Y$_2$BeC$_2$ in No. 139 by r2SCAN → volume per atom 15 A^3/atom
BaLu$_2$ZnO$_5$ in No. 44 by r2SCAN → volume per atom 13 A^3/atom
MoCo3B2 in P6/mmm by r2SCAN → volume per atom 9 A^3/atom
AgTiF$_6$ in No. 139 by r2SCAN → volume per atom 17 A^3/atom [measured: AgTiF6 (P-1): volume = 14.10 Å³/atom (diffraction)]
PuNbC2 in I41/amd by r2SCAN → volume per atom 13 A^3/atom
HgIBr in Pnma by rev-vdW-DF2 → volume per atom 36 A^3/atom
MoCl$_3$ in No. 221 by r²SCAN+U+rVV10 → volume per atom 30 A^3/atom [measured: MoCl3 (C2/c): volume = 22.32 Å³/atom (diffraction)]
CsTlTe2 in I4/mcm by r²SCAN+rVV10 → volume per atom 39 A^3/atom